First-principles data

Within DFT-r2SCAN, Si1 Ti3 (space group Pm-3n, #223) is found to have a length of lattice vector a of 4.985 Å, a mass density of 4.603 g/cm3 and a mean nearest-neighbour distance of 2.566 Å.
Within DFT-r2SCAN, F6 Hg1 Na3 (space group R3, #146) (at a pressure of 16 GPa) is found to have a length of lattice vector a of 5.644 Å, a cell parameter along the c axis of 12.09 Å, a mass density of 5.730 g/cm3, a mean nearest-neighbour distance of 2.084 Å, a smallest first-neighbour distance of fluorine of 2.077 Å and a maximum first-shell bond length around fluorine of 2.226 Å.
Within DFT-r2SCAN, O8 Sn1 Sr1 V2 (space group P-3m1, #164) is found to have a length of lattice vector a of 5.565 Å, a cell parameter along the c axis of 6.873 Å, a mass density of 3.929 g/cm3, a mean nearest-neighbour distance of 1.799 Å, a smallest first-neighbour distance of oxygen of 1.631 Å and a maximum first-shell bond length around oxygen of 1.731 Å.
Within r2SCAN+rVV10, GeC2O4 (space group C2/c) (remark: doubtful) is found to have a length of lattice vector a of 10.29 Å, a b of 5.173 Å and a cell parameter along the c axis of 8.308 Å.
Within DFT-PBEsol, Hf1 Mg1 O6 Sc2 (space group R3, #146) is found to have a length of lattice vector a of 5.300 Å, a cell parameter along the c axis of 14.15 Å, a mass density of 5.624 g/cm3 and a mean nearest-neighbour distance of 2.042 Å.
Experiment gives unstrained ZnSnO3 (R-3) a = 5.284, c = 14.091 Å (powder, X-ray diffraction). Within DFT-HSE06, ilmenite-type ZnSnO₃ (space group R-3, #148) (under uniaxial strain of +3.6% in the [0001] direction) is found to have a length of lattice vector a of 5.258 Å, a cell parameter along the c axis of 14.63 Å, a mass density of 6.603 g/cm3, a mean nearest-neighbour distance of 2.038 Å, a smallest first-neighbour distance of oxygen of 2.038 Å and a maximum first-shell bond length around oxygen of 2.354 Å.
Co1 Ir1 V1 (space group P6₃/mmc, #194) (under biaxial strain of -0.75% in the (0001) plane) was studied in DFT-r2SCAN, where its length of lattice vector a equals 4.008 Å, its cell parameter along the c axis equals 5.244 Å, its mass density equals 13.75 g/cm3, its mean nearest-neighbour distance equals 2.417 Å, its smallest first-neighbour distance of vanadium equals 2.314 Å and its maximum first-shell bond length around vanadium equals 2.660 Å.
When Ca1 O6 V2 (C2/m) is measured, a = 10.063, b = 3.674, c = 7.04 Å (powder, synchrotron X-ray diffraction, on the paper's own axes). Within DFT-PBEsol, Ca1 O6 V2 (space group C2/m, #12) (remark: doubtful) is found to have a length of lattice vector a of 10.61 Å.
Within DFT-HSE06, As1 K2 Li4 Sb1 (space group Pmm2, #25) is found to have a length of lattice vector a of 4.593 Å, a b of 6.880 Å, a cell parameter along the c axis of 6.436 Å, a mass density of 2.471 g/cm3 and a mean nearest-neighbour distance of 2.805 Å.
GeSi5C5Sn (space group P3m1) (-0.8% biaxial strain in the (0001) plane) was studied in DFT-r2SCAN, where its length of lattice vector a equals 3.217 Å, its cell parameter along the c axis equals 16.65 Å, its mass density equals 4.359 g/cm3, its mean nearest-neighbour distance equals 1.938 Å, its smallest first-neighbour distance of carbon equals 1.832 Å and its maximum first-shell bond length around carbon equals 2.199 Å.
Within DFT-HSE06, Al1 As2 In3 Sb2 (space group Cmm2, #35) (under uniaxial strain of +1% in the [010] direction) is found to have a length of lattice vector a of 8.772 Å, a b of 8.909 Å, a cell parameter along the c axis of 6.196 Å, a mass density of 5.245 g/cm3, a mean nearest-neighbour distance of 2.618 Å and a smallest first-neighbour distance of arsenic of 2.518 Å.
Within DFT-r2SCAN, B2 Ba1 Mg1 S6 Sr1 (space group Cm, #8) (under biaxial strain of +2% in the (100) plane) is found to have a length of lattice vector a of 11.27 Å, a b of 6.532 Å, a cell parameter along the c axis of 7.729 Å, a mass density of 3.105 g/cm3, a mean nearest-neighbour distance of 2.128 Å and a smallest first-neighbour distance of boron of 1.799 Å.
Mo2 Nb3 Ru1 (space group P4/mmm, #123) was studied in DFT-r2SCAN, where its length of lattice vector a equals 3.199 Å, its cell parameter along the c axis equals 9.622 Å, its mass density equals 9.643 g/cm3, its mean nearest-neighbour distance equals 2.763 Å and its mean bond length at the Ru site for 14-fold coordination equals 2.954 Å.
Rh2In3 (space group P-3m1) (at 4 GPa) was studied in DFT-r2SCAN, where its length of lattice vector a equals 4.442 Å, its cell parameter along the c axis equals 5.449 Å, its mass density equals 9.815 g/cm3, its mean nearest-neighbour distance equals 2.696 Å, its smallest first-neighbour distance of rhodium equals 2.693 Å and its maximum first-shell bond length around rhodium equals 3.045 Å.
In the lab, Mg2 Ni3 Si1 (R-3m) shows a = 5.004, c = 11.089 Å. Mg2 Ni3 Si1 (space group R-3m, #166) was studied in DFT-r2SCAN, where its length of lattice vector a equals 4.947 Å, its cell parameter along the c axis equals 10.96 Å, its mass density equals 5.422 g/cm3 and its mean nearest-neighbour distance equals 2.442 Å.
Be3 Se1 Te3 Zn1 (space group Pm, #6) (under biaxial strain of -2% in the (100) plane) was studied in DFT-HSE06, where its length of lattice vector a equals 6.969 Å, its b equals 3.906 Å, its cell parameter along the c axis equals 6.804 Å, its mass density equals 5.255 g/cm3, its mean nearest-neighbour distance equals 2.360 Å and its smallest first-neighbour distance of selenium equals 2.300 Å.
Within DFT-r2SCAN, Co1 Ni1 Ru1 W1 (space group Pmmm, #47) (under biaxial strain of +2% in the (001) plane) is found to have a length of lattice vector a of 3.709 Å, a b of 3.755 Å, a cell parameter along the c axis of 3.659 Å, a mass density of 13.12 g/cm3, a mean nearest-neighbour distance of 2.605 Å and a smallest first-neighbour distance of nickel of 2.605 Å.
Within DFT-PBEsol, V2W (space group C2/m) is found to have a length of lattice vector a of 4.368 Å, a b of 3.044 Å, a cell parameter along the c axis of 6.643 Å, a mass density of 11.37 g/cm3, a mean nearest-neighbour distance of 2.541 Å and a mean bond length at the W site for 14-fold coordination of 2.824 Å.
Within DFT-r2SCAN, Ag1 Cd2 Ga1 O4 (space group I-42m, #121) is found to have a length of lattice vector a of 5.182 Å, a cell parameter along the c axis of 8.829 Å, a mass density of 6.534 g/cm3 and a mean nearest-neighbour distance of 2.000 Å.
Cu3 Mg2 S4 Te1 (space group R3m, #160) was studied in DFT-r2SCAN, where its length of lattice vector a equals 3.839 Å, its cell parameter along the c axis equals 49.19 Å, its mass density equals 3.928 g/cm3, its mean nearest-neighbour distance equals 2.340 Å, its smallest first-neighbour distance of tellurium equals 2.733 Å and its maximum first-shell bond length around tellurium equals 2.878 Å.
S2 V1 (space group P4₂/mnm, #136) was studied in DFT-r2SCAN, where its length of lattice vector a equals 5.701 Å, its cell parameter along the c axis equals 3.202 Å, its mass density equals 3.672 g/cm3, its mean nearest-neighbour distance equals 2.291 Å and its mean bond length at the V site for 6-fold coordination equals 2.325 Å.
Ba4 Hf3 O10 (space group I4/mmm, #139) (at a pressure of 4 GPa) was studied in DFT-r2SCAN, where its length of lattice vector a equals 4.141 Å, its cell parameter along the c axis equals 29.87 Å, its mass density equals 8.070 g/cm3, its mean nearest-neighbour distance equals 2.233 Å, its smallest first-neighbour distance of barium equals 2.599 Å and its maximum first-shell bond length around barium equals 2.938 Å.
Within DFT-r2SCAN, Ba1 Cu2 S2 (space group I4₁/amd, #141) (under biaxial strain of -2% in the (001) plane) is found to have a length of lattice vector a of 6.268 Å, a cell parameter along the c axis of 12.38 Å, a mass density of 4.488 g/cm3, a mean nearest-neighbour distance of 2.340 Å, a smallest first-neighbour distance of copper of 2.141 Å and a maximum first-shell bond length around copper of 2.141 Å.
Measurements on Mo1 S1 Se1 (P3m1) find a = 3.25 Å (film, 1 layer, 13 K, STM height profile). Mo1 S1 Se1 (space group P3m1, #156) was studied in r2SCAN+D3(BJ), where its length of lattice vector a equals 3.233 Å, its cell parameter along the c axis equals 25.36 Å, its mass density equals 5.989 g/cm3 and its mean nearest-neighbour distance equals 2.454 Å.